Computed values

Within DFT (r2SCAN), BaRh2SnSb [I4mm] is found to have a calculated bandgap energy of 0.00 eV.

Within DFT (PBE), Ni2SbZr [P63/mmc] is found to have a calculated bandgap energy of 0.00 eV.

β-SnSe [Cmcm] was studied in hybrid DFT (HSE06), where its calculated bandgap energy equals 0.48 eV. In experiments on SnSe (orthorhombic (GeS-type, Pnma)), the band gap is 0.99 eV (single crystal, 20 K, x-polarised optical absorption).

Within hybrid DFT (HSE06), Au3Cl6Co [C2/m] is found to have a calculated bandgap energy of 1.98 eV.